{"formula": "ramsdellite-type TiO2", "case": "at the lattice parameters of ZrO2", "xc": "HSE06 hybrid DFT", "calculated bandgap [eV]": 4.3, "measured": "unstrained TiO2 (phase not stated): band gap 3.05 eV (at T above 800 K)"}
{"formula": "kesterite-type Ag2ZnGeS4", "xc": "HSE06 hybrid DFT", "remark": "doubtful: it includes the strain energy of another functional's geometry", "E_f [eV atom⁻¹]": -0.5, "measured": "Ag2ZnGeS4 (phase not stated): formation enthalpy -449.2 kJ/mol, or -0.582 eV/atom (298.15 K, from equilibrium with GeS, GeS2 and ZnS, extrapolated from about 500 K, EMF of galvanic cells)"}
{"formula": "In2AlGaTe4", "sg": "C2", "xc": "DFT (PBEsol)", "remark": "without LO-TO splitting", "highest optical phonon frequency at Γ [cm-1]": 305}
{"formula": "Mg3ZnO4", "sg": "P-43m", "xc": "PBE0", "calculated minimum direct band gap [eV]": 5.152}
{"formula": "Ti6O", "sg": "P-31m", "case": "uniaxially strained by +2% along [11-20]", "xc": "DFT-LDA", "electronic density of states near the Fermi level (within about 0.2 eV) [states/eV per atom]": 0.775, "elastic strain energy [meV/atom]": 2.850, "uniaxial stress σ (positive in tension) [GPa]": 2.776}
{"formula": "CuSc4C2S", "sg": "P-6m2", "xc": "DFT (PBEsol)", "mean atomic volume [Å^3/atom]": 15}
{"formula": "Zr3Co4Ge4", "sg": "Immm", "case": "-2.4% biaxial strain parallel to (001)", "xc": "PET-OMat-S (machine-learned potential)", "remark": "without LO-TO splitting", "highest optical phonon frequency at Γ [cm-1]": 321}
{"formula": "orthorhombic LaScO3", "sg": "Pnma", "case": "-0.8% biaxial strain in the (001) plane", "xc": "r²SCAN+SOC", "calculated minimum direct band gap [eV]": 4.463, "measured": "unstrained LaScO3 (Pnma): band gap 6.0 eV (onset of optical conductivity)"}
{"formula": "Ba3V2O8", "sg": "R-3m", "case": "-0.5% biaxial strain parallel to (0001)", "xc": "r2SCAN meta-GGA", "calculated minimum direct band gap [eV]": 4.365, "measured": "unstrained Ba3V2O8 (R-3m): band gap 3.8 eV (powder, diffuse reflectance)"}
{"formula": "Al2BiPTe4", "sg": "P2/m", "xc": "r2SCAN meta-GGA", "average of the 6 shortest interatomic distances from the P site [Å]": 3.068}
{"formula": "In4PSb3", "sg": "R3m", "xc": "PET-OMAD-S (machine-learned potential)", "mean atomic volume [Å^3/atom]": 32}
{"formula": "MgY3N", "sg": "Pm-3m", "case": "biaxially strained by +3% in the (001) plane, cell otherwise fixed", "xc": "r2SCAN meta-GGA", "remark": "doubtful: the average over energy may be far from the value at the Fermi level itself, and can even change the other way", "electronic density of states near the Fermi level (within about 0.2 eV) [states/eV per atom]": 0.908}
{"formula": "Nb4Mn", "sg": "I4/m", "xc": "DFT (PBEsol)", "electronic density of states near the Fermi level (within about 0.2 eV) [states/eV per atom]": 0.881}
{"formula": "TiPt2Se5Te", "sg": "Cm", "xc": "BEEF-vdW", "calculated bandgap [eV]": 0.3}
{"formula": "CrCo2", "sg": "Immm", "xc": "DFT (PBEsol)", "remark": "without LO-TO splitting", "highest optical phonon frequency at Γ [cm-1]": 270}
{"formula": "BaSrCaRuO6", "sg": "I-4", "xc": "SevenNet-l3i5 (machine-learned potential)", "highest zone-center phonon frequency of the computed cell [cm-1]": 692.0}
{"formula": "HfTa4", "sg": "C2/m", "xc": "HSE06 hybrid DFT", "calculated bandgap [eV]": 0.0}
{"formula": "Zr2CuAs4", "sg": "P-4m2", "case": "+0.75% biaxial strain parallel to (001)", "xc": "DFT (PBEsol)", "remark": "without LO-TO splitting", "highest optical phonon frequency at Γ [cm-1]": 248}
{"formula": "Sr2Ca2Mg2AsP3", "sg": "Cm", "xc": "DFT (PBEsol)", "hole conductivity effective mass (directional harmonic mean) [m_0]": 0.371, "polycrystalline shear modulus in the Voigt-Reuss-Hill approximation [GPa]": 32.02, "Hill-averaged Young's modulus [GPa]": 78.34, "highest zone-center phonon frequency of the computed cell [cm-1]": 345.4, "alloy formation enthalpy from the Cmc21 parent compounds SrCaMgP2 and SrCaMgAs2 [meV/atom]": 2.075, "Poisson's ratio νH in the Hill approximation": 0.223}
{"formula": "KNaTiF6", "sg": "P312", "xc": "evGW0@r²SCAN", "calculated bandgap [eV]": 11.1}
{"formula": "KTlLi3I5", "sg": "Cm", "xc": "r2SCAN meta-GGA", "highest zone-center phonon frequency of the computed cell [cm-1]": 312.4, "alloy formation enthalpy from the C2/m parent compounds K2Li3I5 and Tl2Li3I5 [meV/atom]": 0.167}
{"formula": "Cs2Pb2I2Cl3Br", "sg": "Amm2", "xc": "PET-OMat-S (machine-learned potential)", "mean atomic volume [Å^3/atom]": 42}
{"formula": "Sb2CrO2Se3", "sg": "I4/mmm", "xc": "r2SCAN meta-GGA", "a-axis length [Å]": 3.713, "lattice parameter c [Å]": 20.80, "mass density [g/cm³]": 6.534, "mean distance to the closest neighbouring atom [Å]": 2.385}
{"formula": "In2Al3As3P2", "sg": "R3m", "xc": "DFT (PBEsol)", "lowest Γ-point phonon frequency excluding acoustic modes (imaginary reported as negative) [cm-1]": 40.59}
{"formula": "anti-CdCl2-type Y2C", "case": "-1.6% biaxial strain parallel to (0001)", "xc": "BEEF-vdW", "electronic density of states near the Fermi level (within about 0.2 eV) [states/eV per atom]": 0.872, "Fermi-surface average of vF [10⁵ m/s]": 2.277, "elastic strain energy [meV/atom]": 6.939, "mean biaxial stress (tension positive) [GPa]": -3.069}
{"formula": "Ba2Ag5BiS6", "sg": "C2/m", "xc": "BEEF-vdW", "mean atomic volume [Å^3/atom]": 25}
{"formula": "ordered Sn0.6Si0.3Ge0.1", "sg": "R3m", "case": "at p = 4.5 GPa", "xc": "r²SCAN+SOC", "calculated bandgap [eV]": 0.0}
{"formula": "ZrBiSe", "sg": "Immm", "xc": "HSE06 hybrid DFT", "remark": "without LO-TO splitting", "highest optical phonon frequency at Γ [cm-1]": 228}
{"formula": "Co5Ni", "sg": "P4/mmm", "xc": "AM05", "mean atomic volume [Å^3/atom]": 10}
{"formula": "AuCrS2", "sg": "R-3m", "case": "+2% biaxial strain parallel to (10-10)", "xc": "HSE06 hybrid DFT", "calculated bandgap [eV]": 1.7}
{"formula": "Rb2Ga2SiGe", "sg": "P-6m2", "case": "+3% biaxial strain parallel to (0001)", "xc": "HSE06 hybrid DFT", "out-of-plane strain normal to (0001) [%]": -0.568}
{"formula": "BaMgGa2Al", "sg": "I-4m2", "xc": "optPBE-vdW", "electronic density of states near the Fermi level (within about 0.2 eV) [states/eV per atom]": 0.374}